DFT results

Fe5Al4O2N3 (P-4m2); r2SCAN; ΔE_f: -1.3 eV/atom
PdNiTi6 (Pm-3); r2SCAN; ΔE_f: -0.3 eV/atom
PaLuO4 (P4/mmm); HSE06; ΔE_f: -3.8 eV/atom
SnPtI6 (R-3); r²SCAN+rVV10; ΔE_f: -0.2 eV/atom
Mo2Hf (Fd-3m); r2SCAN; ΔE_f: -0.2 eV/atom; vs experiment: formation enthalpy -19.2 kJ/mol (powder, high-temperature direct synthesis calorimetry)
GaCr2GeC (P-6m2); LDA; ΔE_f: -0.2 eV/atom
NaLiBe3O4 (P-1); r2SCAN; ΔE_f: -2.6 eV/atom
PbZnSr4N2 (Cmmm); r²SCAN+rVV10; ΔE_f: -0.7 eV/atom